[r2SCAN+U] Mn5VO8 (C2/m): m(V) = 0.09 Bohr magnetons
[DFT (r2SCAN)] CoNi2Pt9 (P4/mmm): electric field gradient Vzz at Co = -1.17 ×10²¹ V/m², (Vxx − Vyy)/Vzz at the Co site = 0.00, magnitude of CQ(Co) = 11.9 MHz, highest zero-field quadrupole resonance frequency of the Co nuclei = 2.55 MHz
[r2SCAN+rVV10] CsRb2Na3I6 (C2/m): magnitude of CQ(Rb) = 7.60 MHz, highest zero-field quadrupole resonance frequency of the Rb nuclei = 3.81 MHz
[DFT (r2SCAN)] Ca2AlSbO6 (P21/c): conduction-band density-of-states effective mass = 0.53 m_e, effective density of states in the conduction band at 300 K = 9.6e+18 cm^-3, energy distance from the lowest conduction band to the next = 1.60 eV, effective hole mass = 2.4 m_e, mh* (DOS) = 4.4 m_e, effective density of states in the valence band at 300 K = 2.3e+20 cm^-3
[DFT (r2SCAN)] CuSn (Pnma): volume per atom = 18.6 Å³/atom; vs experiment: CuSn (P63/mmc): volume 19.33 Å³/atom (diffraction)
[DFT (r2SCAN)] NiPdAu (P4/nmm): PDOS(EF) of nickel 3d orbitals per eV per atom of Ni = 0.73, PDOS(EF) of palladium 4d orbitals per eV per atom of Pd = 0.38, PDOS(EF) of gold 5d orbitals per eV per atom of Au = 0.10
[DFT (r2SCAN)] La6RuPd2 (P21/c): magnitude of CQ(Pd) = 130 MHz, highest zero-field quadrupole resonance frequency of the Pd nuclei = 37.3 MHz
[DFT (r2SCAN)] Hf3SiO8 (P-43m): bulk-to-shear modulus ratio = 2.55, longitudinal wave speed cL = 6.47 km s⁻¹, transverse wave speed cT = 3.28 km s⁻¹, Debye velocity = 3.68 km s⁻¹, θD = 502 K, minimum lattice thermal conductivity = 1.5 W m⁻¹ K⁻¹
[DFT (r2SCAN)] NdAu2Ge2 (I4/mmm): Ge 4p electron count per atom (filled states) = 3.1, centroid of the occupied Ge 4p PDOS (EF = 0) = -3.97 eV
[DFT (r2SCAN)] NbRu2Ir (P4/mmm): maximum ρλ over the transport axes = 5.91 ×10⁻¹⁶ Ω m²
[DFT (r2SCAN)] ordered CoSn0.5Ge0.5 (P21/c): maximum ρλ over the transport axes = 27.4 ×10⁻¹⁶ Ω m²
[r2SCAN+rVV10] Rb2GeSb2 (Ibam): distance to the convex hull = 46 meV/atom, atomization energy per atom = 2.67 eV per atom, density ρ = 4.10 g/cc, formation energy with SOC = -0.411 eV per atom
[r2SCAN+U] BaIn2CrF8 (P-1): electron effective mass at 4° from the normal to the ab plane = 0.65 m_e, electron effective mass me* (20° off the b-axis) = 0.76 m_e, effective electron mass at 4° to the [1−10] direction = 2.0 m_e
[r2SCAN+rVV10] ordered Ge0.5Si0.5F3 (Fmmm): average electron effective mass = 2.10 m_e
[DFT (r2SCAN)] NaCaVO4 (Cmcm): shear elastic modulus = 37.6 GPa, Young's modulus of elasticity = 97.5 GPa, lateral contraction ratio ν = 0.30, density ρ = 3.05 g/cc, bulk modulus = 79.5 GPa, elastic anisotropy (universal index) = 0.72
[r2SCAN+rVV10] C7H6N4NiS2 (P21/c): Ni 3d electron count per atom (filled states) = 8.3, normalized first moment of the occupied Ni 3d projected density of states about the VBM = -2.02 eV, C 2p electron count per atom (filled states) = 2.5, normalized first moment of the occupied C 2p projected density of states about the VBM = -5.33 eV, N 2p electron count per atom (filled states) = 3.6, normalized first moment of the occupied N 2p projected density of states about the VBM = -4.68 eV